Computed values

Sn₂Cs₂S₅ (space group #215) by r²SCAN+rVV10 with independent particles and HSE06's gap → IPA optical dielectric constant 3.81, νd 13.3, polarization anisotropy of the absorption onset 0.00 eV, maximum theoretical power conversion efficiency (PCE) of a solar absorber layer 500 nm thick 1.9 %, α at λ = 589 nm 0.00 per μm
SnAs2Se4 (space group R-3m) by r²SCAN+rVV10 (remark: without LO-TO splitting) → ω_max(Γ) 229 1/cm
Sr3CaPt (space group Pm-3m) by r2SCAN meta-GGA → formation enthalpy -0.43 eV/atom
α-ZrNI by r²SCAN+D4 → mh* along the lightest direction 0.19 mₑ, effective hole mass mh* along the direction of largest mass 1.75 mₑ, vertical energy spacing from the valence band edge to the next band below 0.22 eV, electron effective mass averaged in the layer plane 0.31 mₑ
La₂GeI₂ (space group #166) by HSE06 with spin-orbit coupling → SOC-included electronic gap at the HSE06 level 0.62 eV, E_inv (HSE06, negative for inverted bands) 0.75 eV, topologically nontrivial band gap calculated with HSE06 0.00 eV
Hf₄Cs₈AsF₂₁ (space group #6) by r2SCAN meta-GGA → magnetic moment 0.00 Bohr magnetons per atom
grattarolaite (Fe₃O₇P) (space group #160) by r²SCAN+U → maximum magnetic moment on an individual atom 3.85 μ_B, magnetisation μ0M 0.00 T, magnetic energy difference ΔE = E_other − EFM (lowest-energy other order) -171 meV per magnetic atom [experiment: ordered moment 4.14 μB (rhombohedral, for Fe, neutron powder diffraction)]
ZnCuLa₆ (space group #123) by r2SCAN meta-GGA → mass density 6.29 g/cm³, signed distance to the hull of all other phases (positive above) 3 meV/atom, atomization energy per atom 3.75 eV/atom, DOS(EF) 0.92 per eV per atom
rhombohedral perovskite TiHgO₃ (space group #161) by r²SCAN+D4 → mass density 8.61 g/cm³, signed distance to the hull of all other phases (positive above) 60 meV/atom
TlLaSiS4 (space group P21) by r2SCAN meta-GGA → mass density 4.50 g/cm³, signed distance to the hull of all other phases (positive above) -27 meV/atom, atomization energy per atom 4.64 eV/atom
Ga₅Cu₃As₂Se₆ (space group #111) by HSE06 hybrid DFT → theoretical VBM–CBM gap 1.15 eV
GaLiH₄ (space group #63) by r²SCAN+rVV10 → mass density 2.06 g/cm³, signed distance to the hull of all other phases (positive above) 18 meV/atom, atomization energy per atom 2.48 eV/atom
CaBiI (space group I4/mmm) by r2SCAN meta-GGA → total solar absorptance of a smooth, flat surface 42 %, quasi-static Q_LSPR (−ε1/ε2) at 633 nm 0.46, R(633 nm) 68 %, luminous transmittance in daylight (10 nm film) 81 %, difference in reflectivity between polarization directions at a wavelength of 633 nm 62 points
AlTeI (space group #186) by HSE06 hybrid DFT → theoretical VBM–CBM gap 2.44 eV
RbSb2 (space group C2/m) by r²SCAN+rVV10 → formation enthalpy -0.40 eV/atom
TiAlCsO₄ (space group #33) by r2SCAN meta-GGA → magnetic moment 0.00 Bohr magnetons per atom